First-principles data

DFT (PBEsol) predicts that tetragonal PdCu2Zn (#123) has a resistivity at 300 K of 4.0 μΩ cm.
DFT (PBEsol) gives cubic NaIrH3 (#221) a resistivity at 300 K of 1.3 μΩ cm.
r2SCAN meta-GGA predicts that Ti2SnC MAX phase (P63/mmc) has a resistivity at 300 K of 14.0 μΩ cm.
r2SCAN meta-GGA predicts that orthorhombic NbTc2Ge (#63) has a resistivity at 300 K of 42.0 μΩ cm.
r2SCAN meta-GGA gives cubic Sc3SnC (#221) a resistivity at 300 K of 25.5 μΩ cm.
DFT (PBEsol) predicts that ReGa4 (Im-3m) has a resistivity at 300 K of 54.9 μΩ cm.
DFT (PBEsol) gives tetragonal BaCoRuAs2 (#119) a resistivity at 300 K of 39.0 μΩ cm.
r2SCAN meta-GGA gives LaRh3B (Pm-3m) a resistivity at 300 K of 23.0 μΩ cm.
r2SCAN meta-GGA gives tetragonal KIr2P2 (#139) a resistivity at 300 K of 22.2 μΩ cm.
DFT (PBEsol) gives YTe2 (P4/nmm) a resistivity at 300 K of 29.1 μΩ cm.
r2SCAN meta-GGA gives NaCl-type ScSb a resistivity at 300 K of 16.8 μΩ cm.
r2SCAN meta-GGA gives cubic Sr2IrH6 (#225) a resistivity at 300 K of 21.4 μΩ cm.
r2SCAN meta-GGA gives TiAl3-type TaPt3 a resistivity at 300 K of 12.2 μΩ cm.
In the lab, PtAl (P213) shows a resistivity of 51 μΩ cm (cubic chiral B20 (FeSi type), single crystal, 300 K, electrical transport). DFT (PBEsol) predicts that FeSi-type PtAl has a resistivity at 300 K of 24.8 μΩ cm.
DFT (PBEsol) gives C15 TaV2 a resistivity at 300 K of 80.3 μΩ cm.
DFT (PBEsol) predicts that tetragonal Zr2PbH (#140) has a resistivity at 300 K of 52.4 μΩ cm.
DFT (PBEsol) predicts that Th3Al3Si (Imm2) has a resistivity at 300 K of 44.4 μΩ cm.
DFT (PBEsol) gives tetragonal SrOs2Si2 (#139) a resistivity at 300 K of 21.4 μΩ cm.
r2SCAN meta-GGA gives cubic MgPd2Ga (#225) a resistivity at 300 K of 9.3 μΩ cm.
As measured, Au0.5Pt0.5 (alloy) has a resistivity of 43.5 μΩ cm (quenched single-phase solid solution, approximate maximum near 50% Au). r2SCAN meta-GGA gives tetragonal PtAu (#129) a resistivity at 300 K of 10.1 μΩ cm.
DFT (PBEsol) gives cubic TiWTc2 (#225) a resistivity at 300 K of 7.3 μΩ cm.
r2SCAN meta-GGA gives Sc2PbC MAX phase a resistivity at 300 K of 25.9 μΩ cm.
DFT (PBEsol) predicts that cubic KHgBi (#216) has a resistivity at 300 K of 56.5 μΩ cm.
DFT (PBEsol) predicts that hexagonal KCa2Cu2 (#187) has a resistivity at 300 K of 6.9 μΩ cm.